Simulation summary

At the SCAN level, CsSnCl2Br perovskite (space group P4/mmm) (under biaxial strain of +1% in the (001) plane) shows a theoretical minimum vertical band gap of 0.847 eV. Experimentally, unstrained CsSnCl2Br (alloy, Pm-3m) has a band gap of 2.42 eV (diffuse reflectance). According to PW91, NaNbO2 (space group P63/mmc) has a theoretical minimum vertical band gap of 1.632 eV. According to HSE06@PBE, CaLaAlO4 (space group I4mm) has a theoretical minimum vertical band gap of 5.352 eV. At the HSE06@PBE level, zinc thioaluminate (space group Fd-3m) (uniaxial [110] strain of +1.6%) shows a theoretical minimum vertical band gap of 3.252 eV. At the DFT-LDA level, ordered Ge0.5Si0.5O2 (space group C2) (-3% (001) biaxial strain, out-of-plane dimension fixed) shows a theoretical minimum vertical band gap of 4.323 eV. At the GW (G0W0@PBE) level, cubic calcium hafnate shows a theoretical minimum vertical band gap of 5.466 eV. At the HSE06+D3(BJ) level, Cd3Hg2S3Se2 (space group R3m) (under biaxial strain of -1.5% in the (0001) plane) shows a theoretical minimum vertical band gap of 0.612 eV. At the PBE+U level, CaSrTi2O6 (space group P4mm) shows a theoretical minimum vertical band gap of 2.840 eV. According to r2SCAN+rVV10, HfSnO4 (space group P-3m1) has a theoretical minimum vertical band gap of 2.877 eV. According to HSE06@PBE, GaAl2B2N5 (space group Cm) (uniaxial [001] strain of +2%) has a theoretical minimum vertical band gap of 4.415 eV. According to RPBE+D3(BJ), Ga2AlSb3 (space group P3m1) has a theoretical minimum vertical band gap of 0.377 eV. At the GW (G0W0@PBE) level, cubic BaTiO3 (space group Pm-3m) shows a theoretical minimum vertical band gap of 3.178 eV. In the lab, it shows a band gap of 3.41 eV (thermal gap from high-temperature equilibrium conductivity (above 600 C), conductivity minimum vs PO2). At the rSCAN level, Cd3SeTe2 (space group P3m1) shows a theoretical minimum vertical band gap of 0.695 eV. According to revPBE, gamma-silver iodide has a theoretical minimum vertical band gap of 1.494 eV. Measurements on AgI (F-43m) find a band gap of 2.8 eV (zincblende). According to hybrid DFT (HSE06), Sc2Ge2Te5 (space group P-3m1) (uniaxial [0001] strain of -3.6%) has a theoretical minimum vertical band gap of 0.861 eV. According to hybrid DFT (HSE06), Sn8S2Se3Te3 (space group Pmm2) has a theoretical minimum vertical band gap of 0.367 eV. At the PBE0 level, PbSiP2 (space group R3m) (at 2 GPa) (remark: doubtful: the step to a band edge, which was taken from another method's bands, may not hold here) shows a theoretical minimum vertical band gap of 2.120 eV. At the HSE06@PBE level, In3Ga2BN6 (space group P3m1) (pressure: 2.5 GPa) shows a theoretical minimum vertical band gap of 1.188 eV. According to DFT (r2SCAN), Al2MoO6 (space group P42/mnm) has a theoretical minimum vertical band gap of 1.220 eV. According to GLLB-SC, demicheleite-(Br) (BiSBr) (space group Pnma) has a theoretical minimum vertical band gap of 3.428 eV. Experimentally, BiSBr (Pnma) has a smallest direct gap of 1.97 eV (nanostructure, diffuse reflectance). According to PW91, ordered GaP0.6As0.4 (space group R3m) (under biaxial strain of +1.2% in the (0001) plane) has a theoretical minimum vertical band gap of 0.818 eV. As measured, GaP0.6As0.4 (alloy, F-43m) has a smallest direct gap of 2.16 eV (polycrystal, 1e+17 carriers per cm³, 300 K, electroreflectance). At the DFT (PBEsol) level, GeTi3O8 (space group P312) shows a theoretical minimum vertical band gap of 3.565 eV. According to DFT (r2SCAN), Sr2HfSnO6 (space group I4/m) (uniaxial [110] strain of -2%) has a theoretical minimum vertical band gap of 4.687 eV. At the hybrid DFT (HSE06) level, Ba2ZrTiO6 (space group Amm2) (under biaxial strain of -3% in the (001) plane) shows a theoretical minimum vertical band gap of 4.597 eV. According to HSE06@PBE, ordered Ga0.5Al0.5N (space group P3m1) (under biaxial strain of +2.25% in the (0001) plane) has a theoretical minimum vertical band gap of 3.661 eV. At the HSE06@PBE level, RbBr (space group Pm-3m) (+1% biaxial strain in the (001) plane) shows a theoretical minimum vertical band gap of 5.689 eV. As measured, unstrained RbBr (Fm-3m) has a band gap of 7.2 eV. According to PBE0@PBE, In3AlGa2N6 (space group P31m) (+1.5% uniaxial strain along [0001]) has a theoretical minimum vertical band gap of 2.147 eV. At the DFT (PBEsol) level, SnSi4C5 (space group I-4m2) (-3% biaxial strain in the (100) plane) shows a theoretical minimum vertical band gap of 0.642 eV. At the PBE0@PBE level, LaYAlGaO6 (space group R3) (-1.5% biaxial strain in the (0001) plane) shows a theoretical minimum vertical band gap of 7.433 eV. According to B3LYP, B20 RuGe (space group P213) (remark: doubtful: the step to a band edge, which was taken from another method's bands, may not hold here) has a theoretical minimum vertical band gap of 1.094 eV. Experiment gives RuGe (P213) a band gap of 0.15 eV (B20 cubic, ceramic, electrical resistivity). At the DFT-LDA level, MgCdZn2O4 (space group Amm2) (+0.75% shear deformation between [001] and [010]) shows a theoretical minimum vertical band gap of 0.609 eV. At the r2SCAN+rVV10 level, BaSrZn2O2S2 (space group Amm2) (under biaxial strain of -1.5% in the (001) plane) shows a theoretical minimum vertical band gap of 3.082 eV.